Computed values

We ran DFT-HSE06 on LiAlMo2O8 (P-1) and found that its V/N is 12.6 Å³ per atom. In the lab, LiAlMo2O8 (P-1) shows a volume of 12.83 Å³/atom (diffraction).